orthorhombic La2PtCu (Amm2), -1.2% (100) biaxial strain by r²SCAN -> lowest optical phonon at the zone centre (negative if imaginary) 71.49 cm⁻¹
RhPdO2 (R-3m) by r²SCAN -> resistivity from phonons at 300 K (in the basal plane) 9.055 μΩ cm, resistivity from phonons at 300 K (along c) 2621 μΩ cm, electron-phonon coupling constant λ 0.124, electrons' mean free path at 300 K 19.88 nm [experimental value: resistivity 10 μΩ cm (in the basal plane, 300 K, ion-beam-patterned bar)]
WV2S5Te (Cm) by r2SCAN+D3(BJ) -> formation energy -0.92 eV per atom
rhombohedral Co2NiGe2 (R3m), ε_[11-20] = -0.8%, uniaxial by r²SCAN -> mean transverse strain 0.328 %